Calculated properties

delafossite ScCuO2 (No. 166), -2.4% axial strain in the [0001] direction / sX-LDA / calculated bandgap energy: 4.02 eV; vs expt.: unstrained ScCuO2 (3-layer polytype, R-3m): optical gap = 3.88 eV (powder, UV-vis absorption spectra)
YGaAl3N5 (No. 44), (100)-plane biaxial strain: +1.5% / PBE0 / calculated bandgap energy: 3.80 eV
ScInZr2O4 (No. 65) / HISS / calculated bandgap energy: 0.00 eV
RhCu (No. 99), constrained to the PtCu lattice / r²SCAN / calculated bandgap energy: 0.00 eV